Calculated properties

With r2SCAN meta-GGA, we obtain for Cr₄GdC₄ [I4/m] a mean density of states in a window of roughly ±0.2 eV centred on EF of 0.494 states/eV per atom, a spin polarisation near the Fermi level of 32.54 % and a highest spin magnetic moment among all atomic sites of 6.769 μB.
With MS2, we obtain for SnSc₄Se₃ [Cmmm] a mean density of states in a window of roughly ±0.2 eV centred on EF of 0.437 states/eV per atom.
With SevenNet-l3i5 (machine-learned potential), we obtain for Au4In3Sn2Sb [P3m1] a mean atomic volume of 24.9 Å³ per atom.
With SevenNet-l3i5 (machine-learned potential), we obtain for Pb2HfNbO6 [Fm-3m] a bulk modulus of 162 GPa.
Calculations on C15 NbCr2 [Fd-3m] with r2SCAN meta-GGA yield a unit-cell parameter a of 6.897 angstrom, a crystallographic density Dx of 7.972 g/cm^3, a mean nearest-neighbour distance of 2.579 angstrom, a distance from niobium to the closest atom in its first coordination shell of 2.859 angstrom and a largest Nb–ligand distance in the first coordination shell of 2.987 angstrom. Experiment gives it a = 6.99 Å and a density of 7.7 g/cm³.
With r2SCAN meta-GGA, we obtain for NpBaO₃ [Pm3̄m] a magnetization M of 0.60 μ_B/atom.
Calculations on Al₄CoSc₂Ge₂ [I4/mmm] (-2.4% (100) biaxial strain) with r²SCAN+SOC yield a mean density of states in a window of roughly ±0.2 eV centred on EF of 0.243 states/eV per atom.
Calculations on Fe3Ni [Immm] (at 4 GPa) with SOGGA yield a magnetization M of 2.04 μ_B/atom.
With HISS+SOC, we obtain for GaAgSTe [Ima2] (at p = 4.5 GPa) a computed Eg^dir of 1.649 eV and an orientationally averaged effective hole mass (harmonic average) of 0.623 m_0.
Calculations on CH₄ [I4̄3m] (at p = 0.5 GPa) with DFT-LDA yield a computed Eg^dir of 7.719 eV.
With SCAN+rVV10, we obtain for ordered Cu₂ZrTe₂.₅S₀.₅ [Cm] (remark: doubtful: it includes the strain energy of another functional's geometry) a heat of formation of -0.65 eV per atom.
With HISS, we obtain for NiPt₆Co [P4/mmm] a computed bandgap energy of 0.00 eV.
With r2SCAN meta-GGA, we obtain for SnAuSr₂ [Amm2] (keeping the Sr₂AuAl lattice) a mean nearest-neighbour distance of 2.983 angstrom and a mean Sn-site bond distance (CN = 2) of 2.734 angstrom.
Calculations on wurtzite MgS with GGA-PBEsol yield an orientationally averaged effective hole mass (harmonic average) of 0.679 m_0.
With HSE06+D3, we obtain for C₂H₆N₁₀O₂ [P1̄] a computed Eg^dir of 4.742 eV.
With GGA-PBEsol, we obtain for HgBe₃S₄ [P4̄3m] (remark: without LO-TO splitting) a maximum zone-center phonon frequency (no LO-TO splitting) of 556 1/cm.
With MACE-MPA-0 (machine-learned potential), we obtain for CeIr3B [Pm-3m] (-2.4% biaxial strain in the (001) plane) a mean atomic volume of 15.1 Å³ per atom.
With r2SCAN meta-GGA, we obtain for GaAl₂Cr₆B₆ [C2/m] a distance from aluminum to the closest atom in its first coordination shell of 2.249 angstrom and a largest Al–ligand distance in the first coordination shell of 2.249 angstrom.
With GGA-PBEsol, we obtain for TiMnF₆ [Fm3̄m] a bulk modulus of 82 GPa.
Calculations on Ir₃Cr [Pm3̄m] (under uniaxial strain of +1.5% in the [111] direction) with HSE06 hybrid DFT (remark: doubtful) yield a mean density of states in a window of roughly ±0.2 eV centred on EF of 0.510 states/eV per atom, a spin polarisation near the Fermi level of 37.79 % and a highest spin magnetic moment among all atomic sites of 3.018 μB.
With PET-OMat-S (machine-learned potential), we obtain for BSe [F4̄3m] (remark: doubtful: it includes the strain energy of another functional's geometry) an energy difference ΔE with respect to the R3̄m phase of 1041 meV atom⁻¹.
Calculations on GaNiMo₄S₈ [F4̄3m] with r2SCAN meta-GGA yield a Poisson's ratio (Hill) of 0.355, a longitudinal wave speed cL in a polycrystal of 5.993 km/s, a polycrystalline transverse sound velocity of 2.843 km/s and a ΘD (elastic) of 368.1 K.
Calculations on HfCdSi₂O₇ [C2] with GGA-PBEsol yield a me* of 0.47 m_0.
With GGA-PBEsol, we obtain for FeMo₃ [Pm3̄n] a lowest optical-branch frequency at the BZ center (negative for an imaginary mode) of 140.7 1/cm.